DFT results

1. tetragonal Ag2ZnGeTe4 [I-4]: HSE06 theoretical E_g (direct) 0.92 eV, theoretical E_g (with SOC) 0.69 eV, mass density 5.83 g/cm³, formation energy with respect to competing phases -14 meV atom⁻¹
2. AgCd2AlSe4 [I-42m]: HSE06 theoretical E_g (direct) 1.81 eV, mass density 5.22 g/cm³, formation energy with respect to competing phases -1 meV atom⁻¹
3. orthorhombic AgTaWO6 [Ima2]: HSE06 theoretical E_g (direct) 4.22 eV
4. monoclinic Sn5(BF4)F9 [P21/c]: HSE06 theoretical E_g (direct) 4.94 eV, theoretical E_g (with SOC) 4.90 eV
5. triclinic NaAu(SeO3)2 [P-1]: HSE06 theoretical E_g (direct) 3.84 eV, theoretical E_g (with SOC) 3.66 eV, mass density 4.10 g/cm³, formation energy with respect to competing phases 21 meV atom⁻¹
6. LiCaBr3 [P21/m]: HSE06 theoretical E_g (direct) 5.97 eV
7. monoclinic Cu2CdGeTeSe3 [Cm]: HSE06 theoretical E_g (direct) 0.81 eV, mass density 5.69 g/cm³, formation energy with respect to competing phases 11 meV atom⁻¹
8. IrSbTe [P213]: HSE06 theoretical E_g (direct) 1.61 eV, theoretical E_g (with SOC) 1.19 eV
9. scheelite-type strontium molybdate [I41/a]: HSE06 theoretical E_g (direct) 5.22 eV, theoretical E_g (with SOC) 5.21 eV
10. K2GeSe3 [P-1]: HSE06 theoretical E_g (direct) 2.77 eV, theoretical E_g (with SOC) 2.61 eV
11. NaGaP [C2/m]: HSE06 theoretical E_g (direct) 1.39 eV
12. Mg2Zr5O12 [P1]: HSE06 theoretical E_g (direct) 5.65 eV, theoretical E_g (with SOC) 5.62 eV
13. orthorhombic Tb(SeO3)Br [Pnma]: HSE06 (remark: 4f levels left out) theoretical E_g (direct) 5.55 eV
14. monoclinic Y2O2(O2) [C2/m]: HSE06 theoretical E_g (direct) 5.96 eV, theoretical E_g (with SOC) 5.80 eV
15. Ca2BeN2 [C2/m]: HSE06 theoretical E_g (direct) 2.28 eV
16. monoclinic Cu2SiS3 [Cc]: B3LYP theoretical E_g (direct) 2.61 eV, mass density 3.71 g/cm³, formation energy with respect to competing phases -18 meV atom⁻¹; vs measured: band gap 2.56 eV (powder), density 3.63 g/cm³ (low-temperature)